Ge₂BiSbS₅ (space group R3m)
functional: optB88-vdW
volume: 25 Å³ per atom

rutile NbO₂ (space group P4₂/mnm)
functional: r2SCAN
volume: 12 Å³ per atom
lab value: NbO2 (I41/a): volume = 11.71 Å³/atom (diffraction)

CsAgF₃ (space group I4/mcm)
functional: r2SCAN
volume: 17 Å³ per atom
lab value: volume = 17.94 Å³/atom (diffraction)

CrReO₆ (space group P4/mmm), under 10 GPa pressure
functional: PBE
volume: 12 Å³ per atom

ordered Si₂.₅Ge₀.₅P₄ (space group Pm), +3% biaxial strain parallel to (010)
functional: SevenNet-0 (machine-learned potential)
volume: 22 Å³ per atom

rock-salt MgS (space group Fm-3m)
functional: MACE-MPA-0 (machine-learned potential)
volume: 18 Å³ per atom
lab value: volume = 17.61 Å³/atom (diffraction)

ZrCr₂N₃ (space group I4/mmm)
functional: PET-OMat-S (machine-learned potential)
remark: not the ground state
volume: 10 Å³ per atom

L21 Ru₂FeSi
functional: LDA
volume: 12 Å³ per atom